Computed values

PET-OMat-S (machine-learned potential) gives Sc3C2 (R-3c) a V/N of 15 Å3/atom. DFT-HSE06 predicts that Ga2AlB2As5 (R3m) has a V/N of 19 Å3/atom. DFT-HSE06 gives NbWTiO9 (P3m1) a V/N of 15 Å3/atom. DFT-PBEsol predicts that YIrCoSi2 (I-4m2) has a V/N of 15 Å3/atom. MACE-MPA-0 (machine-learned potential) gives PbAl2O4 (P6322) a V/N of 15 Å3/atom. Measurements on PbAl2O4 (P1) find a volume of 14.14 Å³/atom (diffraction). PET-MAD-S 1.6 (machine-learned potential) predicts that YCu2Al (R-3m) has a V/N of 18 Å3/atom. HSE12 predicts that MoN (molybdenum mononitride) (P6_3/mmc) (+1.5% uniaxial strain along [0001]) has a V/N of 10 Å3/atom. In the lab, unstrained MoN (P63mc) shows a volume of 10.01 Å³/atom (diffraction). DFT-HSE06 predicts that chalcopyrite zinc tin diarsenide (+0.5% biaxial strain in the (001) plane) has a V/N of 26 Å3/atom. In experiments on unstrained ZnSnAs2 (I-42d), the volume is 25.04 Å³/atom (diffraction). DFT-r2SCAN predicts that ordered Rb0.75K0.25I (Cmmm) has a V/N of 49 Å3/atom. DFT-r2SCAN predicts that ordered Hf0.5Zr0.5Zn (P4mm) has a V/N of 18 Å3/atom. PET-OMat-S (machine-learned potential) predicts that MgRh2 (Fd-3m) has a V/N of 16 Å3/atom. PET-OMat-S (machine-learned potential) gives K3VSe4 (I-43m) a V/N of 33 Å3/atom. mBEEF gives yttrium hypocarbide electride a V/N of 23 Å3/atom. When Y2C (R-3m) is measured, the volume is 22.71 Å³/atom (diffraction). vdW-DF3-opt1 gives Ba2AuSb (P4/mmm) a V/N of 34 Å3/atom. HSE06+D3(BJ) gives HfZrTiSe6 (P312) (at 0.5 GPa) a V/N of 22 Å3/atom. DFT-r2SCAN predicts that NiAgGaAl (F-43m) has a V/N of 14 Å3/atom. DFT (LDA) gives tetrataenite (NiFe) (+1.5% biaxial strain in the (110) plane) a V/N of 10 Å3/atom. In experiments on unstrained NiFe (P4/mmm), the volume is 11.49 Å³/atom (diffraction). DFT-r2SCAN predicts that B2 iron monosilicide has a V/N of 10 Å3/atom. DFT-PBEsol gives La2B2O4SeS (Cm) a V/N of 22 Å3/atom. PET-OMat-S (machine-learned potential) gives Sc3Co6ZnIn2 (C2/m) a V/N of 14 Å3/atom. PET-OMat-S (machine-learned potential) predicts that Co2ZrGe2 (I4/mmm) (+0.8% biaxial strain in the (110) plane) has a V/N of 15 Å3/atom. PET-MAD-S 1.6 (machine-learned potential) predicts that ZnSiSbAs (I2_12_12_1) has a V/N of 24 Å3/atom. r2SCAN+rVV10 gives Zr2Pt2GaSb (I-42d) a V/N of 21 Å3/atom. PET-MAD-S 1.6 (machine-learned potential) gives Ga2AlBP4 (P3m1) (+3% biaxial strain in the (10-10) plane) a V/N of 19 Å3/atom. DFT-PBEsol predicts that Li2MgBr4 (Cmmm) has a V/N of 23 Å3/atom. DFT-HSE06 gives K3NaN4Br2 (Cm) a V/N of 25 Å3/atom. r2SCAN+D4 predicts that ZnIn3AsTe4 (P1) has a V/N of 32 Å3/atom. PET-OMat-S (machine-learned potential) gives ZrIrPtAu (Pmmm) a V/N of 17 Å3/atom. vdW-DF2 gives La3Au3SbP2H3 (R3) a V/N of 21 Å3/atom. DFT-PBEsol gives ordered Ga0.5Al0.5N (R-3m) a V/N of 9 Å3/atom. DFT-PBEsol predicts that Sn2Ge3S2Te3 (Cm) has a V/N of 25 Å3/atom. SG4 predicts that KN3 (potassium azide) (R-3m) has a V/N of 21 Å3/atom. Experiment gives KN3 (I4/mcm) a volume of 16.62 Å³/atom (diffraction).